Simulation summary

## cubic zinc telluride
PBE+SOC results
calculated E$_g$: 1.04 eV
expt.: band gap = 2.26 eV (bulk)

## LiNbO2 [P63/mmc]
HSE06@PBE results
calculated E$_g$: 2.43 eV

## 3C-carborundum [F-43m]
DFT-LDA results
calculated E$_g$: 1.36 eV
expt.: band gap = 2.2 eV (3C, 298 K)

## rocksalt strontium monoxide [Fm-3m]
HSEsol results
calculated E$_g$: 4.66 eV
expt.: band gap = 5.8 eV

## rock-salt PbTe [Fm-3m], +1.5% biaxial strain in the (001) plane
PBEsol0 results
calculated E$_g$: 1.58 eV
expt.: unstrained PbTe (Fm-3m): band gap = 0.29 eV (powder, diffuse reflectance)

## zincblende indium monophosphide, under uniaxial strain of +3% in the [001] direction
rev-vdW-DF2 results
calculated E$_g$: 0.20 eV
expt.: unstrained InP (sphalerite, F-43m): band gap = 1.3 eV

## Ru$_2$LaP$_2$ [I4/mmm]
DFT (PBE) results
calculated E$_g$: 0.00 eV
expt.: band gap = 0 eV (a metal, no gap)

## AlInO$_3$ [R3m], -1.5% biaxial strain parallel to (0001), zero out-of-plane strain
HSE06@PBE results
calculated E$_g$: 4.18 eV

## A15 Nb$_3$Si
DFT-LDA results
calculated E$_g$: 0.00 eV
expt.: band gap = 0 eV (A15, a metal, no gap)

## NaMgAs [P4/nmm], +2% biaxial strain in the (001) plane
GW (G0W0@PBE) results
calculated E$_g$: 1.80 eV

## rock-salt CaS [Fm-3m], -1.5% biaxial strain in the (001) plane
GW (G0W0@PBE) results
calculated E$_g$: 3.94 eV
expt.: unstrained CaS (NaCl type, Fm-3m): band gap = 4.43 eV (single crystal, 2 K, indirect, X conduction band to Γ valence band)

## carbon [Fd-3m], (001) in-plane biaxial strain of -1.6%
DFT (PBE) results
calculated E$_g$: 3.98 eV
expt.: unstrained C (diamond, Fd-3m): band gap = 5.3 eV (0 K)

## zincblende gallium monoarsenide, (001) in-plane biaxial strain of +1.5%
GW (G0W0@PBE) results
calculated E$_g$: 1.09 eV
expt.: unstrained GaAs (sphalerite, F-43m): band gap = 1.43 eV (at Γ)

## TiCuCoAl [P4mm]
LDA (VWN) results
calculated E$_g$: 0.00 eV

## chalcopyrite-type LiPN$_2$, [100] axis strained by +2%, remaining dimensions unchanged
HSE06@PBE results
calculated E$_g$: 5.11 eV

## LuTlS$_2$ [R-3m]
PBE0@PBE results
calculated E$_g$: 2.40 eV

## delafossite AgInO2 [R-3m], at 4 GPa
HSE06@PBE results
calculated E$_g$: 1.62 eV
expt.: AgInO2 (3-layer polytype, R-3m) at ambient pressure: band gap = 2.05 eV (powder, diffuse reflectance)

## rock-salt CsF [Fm-3m], at 4 GPa
GW (G0W0@PBE) results
calculated E$_g$: 8.30 eV
expt.: CsF (rock salt, Fm-3m) at ambient pressure: band gap = 9.8 eV (mostly low-temperature values)

## wurtzite CdS [P63mc]
DFT (PBE) results
calculated E$_g$: 1.10 eV
expt.: band gap = 2.4 eV (bulk)

## rock-salt RbCl [Fm-3m]
revPBE+D3(BJ) results
calculated E$_g$: 5.08 eV
expt.: band gap = 8.35 eV (NaCl structure)

## diamond-cubic germanium [Fd-3m], (001) in-plane biaxial strain of +1.5%
DFT (PBE) results
calculated E$_g$: 0.00 eV

## 3R-copper scandium oxide
r2SCAN meta-GGA results
calculated E$_g$: 2.51 eV
expt.: optical gap = 3.88 eV (3-layer polytype, powder, UV-vis absorption spectra)

## ZnSiO3 [R-3c]
HSE06@PBE results
calculated E$_g$: 4.53 eV

## PtHfSi [F-43m], (001) in-plane biaxial strain of -1.2%
AM05+SOC results
calculated E$_g$: 1.16 eV

## InScLuN$_3$ [I4mm]
HSEsol results
calculated E$_g$: 1.50 eV

## GaBP$_2$ [P3m1], (0001) in-plane biaxial strain of +3%
DFT (PBEsol) results
calculated E$_g$: 0.51 eV

## Sr$_2$TeO [P4/mmm]
DFT (PBEsol) results
calculated E$_g$: 1.38 eV

## WNb$_2$CN$_2$ [P-6m2]
PBEsol+SOC results
calculated E$_g$: 0.00 eV

## NbCoCuAl [P4mm]
DFT (PBE) results
calculated E$_g$: 0.00 eV

## tricesium bismuthide [Fm-3m]
GW (G0W0@LDA) results
calculated E$_g$: 0.90 eV
expt.: band gap = 0.55 eV (β)

## KTaSe3 [Pm-3m]
DFT (PBEsol) results
calculated E$_g$: 0.00 eV

## AlMo$_3$ [Pm-3m]
vdW-DF2 results
calculated E$_g$: 0.00 eV
expt.: AlMo3 (Pm-3n): band gap = 0 eV (a metal, no gap)